AlB2-type B$_{2}$Ti by r2SCAN => vibrational free energy (50 K) 103 meV/atom, vibrational free energy (100 K) 103 meV/atom, vibrational free energy (200 K) 101 meV/atom, vibrational free energy (298 K) 94 meV/atom, vibrational free energy (600 K) 44 meV/atom, vibrational free energy (1000 K) -73 meV/atom
La$_{2}$S$_{6}$ScY (P2$_{1}$/c, No. 14) by r2SCAN => mean on site force constant (La) 103 N/m, mean on site force constant (Y) 154 N/m, mean on site force constant (Sc) 135 N/m, mean on site force constant (S) 100 N/m
ordered HgGe$_{0.5}$Si$_{0.5}$As$_{2}$ (I-4, No. 82) by r2SCAN + spin-orbit coupling (remark: The undoped crystal's own electrons and holes change the coefficient by 10 μV/K or more up to 10¹⁹ per cm³ at 300 K, up to 10¹⁹ at 600 K and up to 10²⁰ at 900 K, and the second set's often at heavier doping and lower temperature too. Those values, of which some even have their sign reversed, hang on the gap, and on giving electrons and holes the same relaxation time. r2SCAN usually makes a gap too narrow) => undoped Seebeck coefficient with scattering by density of states (300 K) -118 μV/K, undoped Seebeck coefficient with scattering by density of states (600 K) -74 μV/K, undoped Seebeck coefficient with scattering by density of states (900 K) -51 μV/K
Bi$_{3}$InTe$_{6}$ (R3m, No. 160) by r2SCAN+rVV10 => rms displacement along one axis at 298 K (Bi) 0.119 Å, rms displacement along one axis at 298 K (In) 0.148 Å, rms displacement along one axis at 298 K (Te) 0.114 Å
Ba2HI2F (P-4m2, No. 115), evaluated at temperature T = 300 K by r2SCAN+rVV10 => lattice thermal conductivity within one 100 nm grain (a) 2.1 W/(m K), lattice thermal conductivity within one 100 nm grain (b) 2.1 W/(m K), lattice thermal conductivity within one 100 nm grain (c) 1.3 W/(m K)
Ba$_{3}$MnO$_{9}$Ta$_{2}$ (P-3m1, No. 164) by r2SCAN+U => rms displacement along one axis at 0 K (Ba) 0.036 Å, rms displacement along one axis at 0 K (Mn) 0.042 Å, rms displacement along one axis at 0 K (Ta) 0.026 Å, rms displacement along one axis at 0 K (O) 0.060 Å
CrP3O9 (P21/c) by r2SCAN+U => net magnetic moment 0.00 μB per atom
Ce$_{3}$Cu$_{3}$Sb$_{4}$ (I-43d, No. 220), for T = 300 K by r2SCAN => lattice thermal conductivity 2.6 W/(m K), isotopically pure lattice thermal conductivity 2.6 W/(m K), lattice thermal conductivity in 100 nm grains 1.9 W/(m K), lattice thermal diffusivity 1.5 mm²/s, isochoric heat capacity 1.71 MJ/(m³ K), heat capacity weighted anharmonic linewidth percent of frequency 1.1 [experimental value: thermal conductivity 1.6 W/(m K) (300 K, less the electrons' part)]
antifluorite Cl$_{6}$K$_{2}$Pt (Fm-3m, No. 225), conduction electrons by r2SCAN + spin-orbit coupling => Seebeck coefficient at 900 K (doping 1e+18 per cm³) -678 μV/K, Seebeck coefficient at 900 K (doping 1e+19 per cm³) -480 μV/K, Seebeck coefficient at 900 K (doping 1e+20 per cm³) -284 μV/K, Seebeck coefficient at 900 K (doping 1e+21 per cm³) -108 μV/K
FeMnOTe (P2$_{1}$/m, No. 11), for T = 300 K by r2SCAN => median speed (heat carriers along the worst direction) 1.1 km/s, median lifetime (heat carriers along the worst direction) 21 ps
HfMgO$_{6}$W (P4$_{2}$nm, No. 102), for T = 300 K by r2SCAN => frequency below which heat is carried (50%) 65 cm-1, frequency below which heat is carried (90%) 186 cm-1
O$_{9}$P$_{2}$Zr$_{2}$ (Cmce, No. 64), for T = 300 K by r2SCAN => frequency below which heat is carried in 100 nm grains (50%) 93 cm-1, frequency below which heat is carried in 100 nm grains (90%) 253 cm-1
AlC$_{3}$Nb$_{4}$ MAX phase, conduction electrons by HSE06 + spin-orbit coupling => Seebeck coefficient at 900 K (doping 1e+18 per cm³) -37 μV/K, Seebeck coefficient at 900 K (doping 1e+19 per cm³) -37 μV/K, Seebeck coefficient at 900 K (doping 1e+20 per cm³) -37 μV/K, Seebeck coefficient at 900 K (doping 1e+21 per cm³) -37 μV/K
AuGeLa$_{3}$Se$_{7}$ (P6$_{3}$, No. 173), for T = 300 K by r2SCAN+rVV10 => frequency below which heat is carried (50%) 30 cm-1, frequency below which heat is carried (90%) 77 cm-1
Ag2CdSiTeS3 (Cm) by r2SCAN => isochoric specific heat at 298 K 0.314 J/(g K)
O$_{8}$Si$_{2}$V$_{3}$ (Pc, No. 7) by r2SCAN+U => formation energy -2.73 eV per atom